## Sn3Br4I2 in P-3m1
DFT-LDA results
remark: doubtful
orientationally averaged effective hole mass (harmonic average): 1.381 m_0

## RuO4 in C2/c, (001)-plane biaxial strain: +2%
BEEF-vdW results
average electron effective mass: 2.96 m_0

## Si6H12N3OP in R3m
r²SCAN+rVV10 results
remark: doubtful
orientationally averaged effective hole mass (harmonic average): 7.398 m_0

## Ni2Co5Cu in Cmmm
MS-B86bl results
density of states N(E) averaged over approximately EF ± 0.2 eV: 0.844 states/eV per atom
degree of spin polarisation around EF: -65.68 %
maximum site-projected spin moment: 1.838 μB

## PtSSe in P3m1, under uniaxial strain of +0.5% in the [11-20] direction
r²SCAN+D3(BJ) results
strain energy per atom: 0.223 meV/atom
uniaxial stress (tension positive): 0.707 GPa

## Ti3Si5C8 in P3m1, on the lattice of Zr3Si5C8
r²SCAN results
average nearest-neighbor distance ⟨dNN⟩: 1.981 angstrom
average nearest-neighbor distance at the 4-coordinate Ti site: 2.079 angstrom

## Mg3ZnAl2P2N8 in P1
PET-OMat-S (machine-learned potential) results
enthalpy of formation: -0.99 eV per atom

## C10H12N2 in P21/c, at 0.5 GPa
PET-OMat-S+D3(BJ) (machine-learned potential) results
remark: doubtful: it relaxed to a cell whose proportions differ from the given one's by over 8%
atomic volume: 8.8 Å³/atom
measured: C10H12N2 (P21/c) at ambient pressure: volume 9.28 Å³/atom (298 K, diffraction)

## FeN in I4/mmm
optB86b-vdW results
density of states N(E) averaged over approximately EF ± 0.4 eV: 1.187 states/eV per atom
maximum site-projected spin moment: 2.000 μB

## Na2CdGeSe3Te in Cm
GW (G₀W₀@r²SCAN) results
theoretical minimum direct band gap: 2.163 eV

## AlGa3P2As2 in Cm, at 3 GPa
HSE06@PBE results
theoretical energy gap: 1.93 eV

## NbV2Sb in Ama2
HSE results
bulk modulus B: 190 GPa

## MgCuInTe3 in Cm
r²SCAN results
remark: doubtful
orientationally averaged effective hole mass (harmonic average): 0.303 m_0

## ordered Si1.5Ge0.5C3 in Cm, under uniaxial strain of +1.2% in the [100] direction
GGA-PBEsol results
median energy of optical excitations: 6.675 eV
strain energy per atom: 2.335 meV/atom
uniaxial stress (tension positive): 6.378 GPa

## V6C3B in R3, fixed V6C3N cell
GGA-PBEsol results
density of states N(E) averaged over approximately EF ± 0.2 eV: 0.512 states/eV per atom

## MgCd3Ga5 in Fmm2, +1.2% shear strain between [100] and [001]
r²SCAN results
density of states N(E) averaged over approximately EF ± 0.2 eV: 0.346 states/eV per atom
strain energy per atom: 0.061 meV/atom
shear stress: 0.122 GPa

## Mg2Au2Ga in Immm, (010)-plane biaxial strain: +1%
mBEEF results
atomic volume: 18.6 Å³/atom

## Zr3Ta5Si8 in Pm
HSE results
density of states N(E) averaged over approximately EF ± 0.4 eV: 0.369 states/eV per atom

## FeCoPd2 in Pmmm
SevenNet-l3i5 (machine-learned potential) results
remark: without LO-TO splitting
highest-frequency Γ mode without LO–TO splitting: 270 cm⁻¹

## Ta5Mo3 in P4/mmm
EAM (force field) results
bulk modulus B: 210 GPa

## Na2TaVS4 in P-6
r²SCANh results
theoretical energy gap: 0.83 eV

## FePtSe4 in P21/c
GGA-PBEsol results
remark: doubtful
bulk modulus B: 134 GPa

## AlN in Fm-3m, under uniaxial strain of -2% in the [110] direction
HSE12 results
theoretical minimum direct band gap: 8.090 eV
orientationally averaged effective hole mass (harmonic average): 0.557 m_0
strain energy per atom: 6.574 meV/atom
uniaxial stress (tension positive): -13.10 GPa
measured: AlN (F-43m): smallest direct gap 5.93 eV (film, spectroscopic ellipsometry)

## Mg2ZrTiO6 in R3, (11-20)-plane biaxial strain: +3%
GLLB-SC results
theoretical minimum direct band gap: 5.981 eV